Simulation summary

formula, space group, case, theory, remark, εs, expt.
Cd5MgTe6, R3, -, r²SCAN, -, 9.8, -
NaCu3SSe, P3m1, -, r²SCAN, doubtful, 12.1, -
ClCsF2, R-3m, -, GGA-PBEsol, -, 6.5, -
AgLuSSe, R-3m, -, r²SCAN, -, 21.2, -
4H-SZn, P63mc, [1-100]–[11-20] shear strain: +6.75%, r²SCAN, -, 8.5, "unstrained SZn (F-43m): static permittivity 8.9 (300 K, oscillator fit to infrared reflectivity)"
CdLiO2Rb, C2/m, (001)-plane biaxial strain: +1%, GGA-PBEsol, -, 9.8, -
AsAuCO, P21/m, -, r²SCAN+D3(BJ), -, 6.2, -
KRbBr2F2, I4mm, -, GGA-PBEsol, -, 8.7, -
chalcopyrite GeP2Zn, I-42d, -, GGA-PBEsol, doubtful, 13.8, static permittivity 11.48 (chalcopyrite)
Y2CN2O2, P63/mmc, +0.75% uniaxial strain along [0001], r²SCAN, -, 11.1, -
Cs2Pd2PtSe4, Fmmm, -, r²SCAN, -, 9.4, -
scheelite-type GeHfO4, -, (001)-plane biaxial strain: +2.4%, r²SCAN, -, 17.1, -
O6Sn2Zr, P-31m, -, GGA-PBEsol, -, 19.3, -
Ca2Ga4O7S, R3m, -, GGA-PBEsol, -, 20.8, -
Na2S2Se2SiZn, Fmm2, -, GGA-PBEsol, -, 7.6, -
ordered BeS0.5Te0.5, I-42d, -, r²SCAN, -, 8.1, -
AgLaO2, P63/mmc, -, r²SCAN+D3(BJ)-ATM, -, 11.3, -
Ba4H4SeTe, Cmmm, -, r²SCAN, -, 13.8, -
β-BeO, -, (110)-plane biaxial strain: +1.5%, r²SCAN, -, 7.0, unstrained BeO (P63mc): static permittivity 6.5 (298 K)
GaI4Li3, I4/mmm, -, GGA-PBEsol, -, 26.3, -
ordered ScGa0.5Al1.5P3, P31m, -, r²SCAN+D3(BJ)-ATM, -, 11.3, -
AuRbS2, P4/mbm, -, GGA-PBEsol, -, 9.1, -
AsCa2ClMg2Se2, Imm2, -, GGA-PBEsol, doubtful: two programs disagree under PBEsol, 28.4, -
InNaSe2, I-42d, -, GGA-PBEsol, -, 8.7, -
AsRhS, P213, -, GGA-PBEsol, -, 23.2, -
HfO6PbSc2, R3, lattice parameters set to Sc2PbTiO6 values, r²SCAN, -, 22.1, -
CdZn2S2Se, Imm2, -, r²SCAN, -, 9.3, -
GeLu2MgO6, R3, (0001)-plane biaxial strain: -2.4%, GGA-PBEsol, -, 12.7, -
half-Heusler NiSbY, -, (001)-plane biaxial strain: -1.2%, GGA-PBEsol, doubtful, 20.9, -
SnHfO3, R3m, -, GGA-PBEsol, -, 25.5, -
Bi2O2S, Pnnm, under 16 GPa pressure, GGA-PBEsol, doubtful, 50.9, -
Ba2S4Sn, Ama2, -, r²SCAN, -, 10.8, -